Calculated properties

PBEsol run on Ga4PAs3 (010) (Cm, no. 8), 4.0 Å film finished: calculated bandgap = 1.64 eV; vs measured: Ga4PAs3 (alloy, F-43m): band gap 1.72 eV (film, photoluminescence)
PBE run on cobalt nickel silicide Co2NiSi6 (P-3m1, no. 164), (10-10) facet, 9.8 Å film finished: mean density of states in a window of roughly ±0.2 eV centred on EF = 0.378 states/eV per atom
r2SCAN run on sodium barium bismuth phosphide Na3Ba3BiP2 (P-6, no. 174) finished: ΔEf = -0.95 eV/atom
PBE run on α-Fe finished: a = 2.843 Å, ρ_calc = 8.073 g/cm^3, average nearest-neighbor distance = 2.462 Å, separation of the closest pair of atoms = 2.462 Å; vs measured: a = 2.932 Å (bcc, high-temperature, above 1394 C), density 7.86 g/cm³ (bc cubic, 293 K)
PBE run on akimotoite (MgSiO3) (R-3, no. 148) finished: calculated bandgap = 5.88 eV; vs measured: MgSiO3 (enstatite, Pbca): band gap 8.8 eV (300 K, normal-incidence specular reflectance)
PBEsol run on PtNiGeSi (P4mm, no. 99) finished: a = 3.317 Å, c = 4.959 Å, ρ_calc = 10.79 g/cm^3, average nearest-neighbor distance = 2.440 Å, separation of the closest pair of atoms = 2.421 Å
rVV10 run on SnGeTe2 (Pmn21, no. 31), Bi at the Sn position (Bi_Sn), 12.5% Bi finished: a = 4.383 Å, unit-cell edge length b = 12.32 Å, c = 4.696 Å, average bond length at the dopant site (3 nearest neighbors) = 3.059 Å, volume change per atom = -0.764 %
PBEsol run on SiGe (P1, no. 1), neutral vacancy on the Ge sublattice (V_Ge) (site 2 of 5), 30-atom cell (remark: doubtful: a label or description may not fit the structure that was computed) finished: net spin magnetization integrated over the cell = 0.314 μB, largest single-site spin moment (m_max) = 0.024 μB
PBE run on CsRbPt3S4 (Fmm2), (110) surface, 5.5 Å film (remark: doubtful: it includes the strain energy of another functional's geometry) finished: γ_surf = 0.70 J/m2
r2SCAN run on GeSi2 (Cm, no. 8), neutral vacancy on the Ge sublattice (V_Ge) (site 1 of 4), 36-atom cell, Ge-rich (remark: doubtful: it includes the strain energy of another functional's geometry) finished: E_f = 3.73 eV
r2SCAN run on niobium chromium nitride NbCrN (P4/nmm, no. 129) finished: mean density of states in a window of roughly ±0.4 eV centred on EF = 0.376 states/eV per atom
PBE run on ilmenite-type MgSnO3 (R-3, no. 148) finished: elastic stiffness c44 = 65.83 GPa
PBE+D3(BJ) run on vanadium tin selenide VSnSe4 (C2/m, no. 12), isolated sheet, 1 layer finished: WF = 5.42 eV
r2SCAN run on potassium tungsten oxide K2WO4 (P-1, no. 2), Mo at the W position (Mo_W), 1 in 4 finished: calculated largest eigenvalue gap in the neighborhood of the Fermi level = 4.912 eV, calculated HOMO-LUMO gap = 4.912 eV
PBEsol run on scandium indium oxide ScInO3 (R32, no. 155) finished: calculated bandgap = 2.87 eV
PBEsol run on Li2BiSbO6 (R3, no. 146), neutral Li on the Bi site (Li_Bi), 40-atom cell finished: average outward displacement of the defect's nearest neighbors = -0.058 Å, maximum host-atom displacement = 0.433 Å
vdW-DF-cx run on rhombohedral CrCl3 (R-3), sheet, 2 layers finished: electron affinity χ = 4.76 eV
PBE run on wurtzite GaN (P63mc), C substituting for N, 1 in 18 finished: substitutional energy = 3.37 eV
r2SCAN run on SnGe2SiO8 (C2) finished: ΔEf = -2.01 eV/atom
PET-OMAD-S (machine-learned potential) run on In5As4Sb (R3m) finished: bulk modulus B = 49 GPa
PBE run on SiC (P63/mmc), neutral Si-on-C antisite, 36-atom cell, Si-rich (remark: doubtful: it includes the strain energy of another functional's geometry) finished: E_f = 6.16 eV
PBE run on Ti2Ni2GeSi (Pmn21), (100) surface, 7.4 Å film finished: average nearest-neighbor distance = 2.385 Å, height difference between the highest and lowest nuclei in the film = 6.090 Å, separation of the closest pair of atoms = 2.263 Å
MACE-MPA-0 (machine-learned potential) run on rhodium platinum oxide RhPtO4 (Cmmm, no. 65), (010) facet, 12.9 Å film finished: γ_surf = 0.71 J/m2
PBEsol run on gallium selenide GaSe, neutral vacancy on the Ga sublattice (V_Ga) in a sheet, 36-atom cell finished: vertical distance between the top and bottom atoms = 5.056 Å, average outward displacement of the defect's nearest neighbors = -0.659 Å, maximum host-atom displacement = 1.183 Å
LDA run on monoclinic ZrO2 (010), 5.2 Å film finished: calculated Eg^dir = 2.281 eV; vs measured: bulk ZrO2 (monoclinic, P21/c): smallest direct gap 5.3 eV (electron energy loss spectroscopy)
r²SCAN+rVV10 run on Hf2SSe3 (Pm, no. 6), isolated sheet, 2 layers finished: electron effective mass m* = 0.38 m0
HSE06 run on indium phosphide InP, thin film exposing the (110) face, about 8 Å thick, with Bi for the outermost P (remark: doubtful: the step to a band edge, which was taken from another method's bands, may not hold here) finished: calculated bandgap = 0.63 eV
PBEsol run on Si3GeC2 (Cc, no. 9) finished: Voigt–Reuss–Hill shear modulus = 116.9 GPa, modulus of elasticity (Hill average) = 278.9 GPa, νH = 0.193, empirically predicted hardness HV = 17.65 GPa, aggregate compressional wave velocity VP = 9.001 km s⁻¹, polycrystalline transverse sound velocity = 5.550 km s⁻¹
r²SCAN+rVV10 run on HfZr2CN2 (001) (Immm, no. 71), 4.9 Å film finished: mean density of states in a window of roughly ±0.2 eV centred on EF = 0.376 states/eV per atom
PET-MAD-S 1.6+D3(BJ) (machine-learned potential) run on WSSe (R3m, no. 160), isolated sheet, 1 layer finished: energy of cleavage = 0.49 J/m2
r2SCAN run on Sc3C2F (P-3m1, no. 164), neutral vacancy on the C sublattice (V_C), 24-atom cell finished: average outward displacement of the defect's nearest neighbors = 0.076 Å, maximum host-atom displacement = 0.128 Å
PET-MAD-S 1.6 (machine-learned potential) run on ZrTiGe2Si2 (F222, no. 22) finished: bulk modulus B = 112 GPa